Simulation summary

According to DFT (PBE), Mn6IrPt [P-6m2] has a lowest q = 0 optical phonon frequency ν_opt (minus sign if imaginary) of 48.06 cm⁻¹.

According to GW (G₀W₀@PBE), GaAl3P2As2 [#6] (+0.8% uniaxial strain parallel to [001]) has a calculated minimum vertical band gap of 2.064 eV.

At the DFT (r2SCAN) level, SiSe2 [P6222] shows a mean atomic volume of 31.7 A^3/atom. When SiSe2 (Ibam) is measured, the volume is 28.25 Å³/atom (diffraction).

At the MACE-MPA-0+D3(BJ) (machine-learned potential) level, CoSbS [#198] (under biaxial strain of -0.8% in the (001) plane) shows a lowest q = 0 optical phonon frequency ν_opt (minus sign if imaginary) of 120.2 cm⁻¹.

According to DFT (PBEsol), ReO3-type MoO3 [#221] has a ΔEf of -1.89 eV atom⁻¹. Measurements on MoO3 (Pnma) find a formation enthalpy of -180 kcal/mol.

According to hybrid DFT (HSE06), a sheet of WMoS4 (+3% uniaxial strain in its plane, at right angles to a shortest lattice vector) has an electron affinity (EA) of 4.06 eV.

At the MACE-MPA-0 (machine-learned potential) level, LiHNb2O6 [R3] shows a mean atomic volume of 10.3 A^3/atom.

At the DFT (PBE) level, Na3VP2Cl2 [#42] (remark: doubtful) shows an average electron effective mass of 3.46 m_0.

At the DFT (LDA) level, CdI2-type HfSe2 shows a mean atomic volume of 23.1 A^3/atom.

At the DFT (r2SCAN) level, Zr2PtNiGe2 [#115] shows a mean atomic volume of 18.2 A^3/atom.

According to PBE+D3(BJ), Nb2Se3Te [P-3m1] (P-3m1 order with 20% unlike pairs) has a ΔEf of -0.76 eV atom⁻¹.

According to PBE+D3(BJ), In2AlAs3 [#156] (-2% uniaxial strain parallel to [1-100]) has a calculated band-gap energy of 0.18 eV.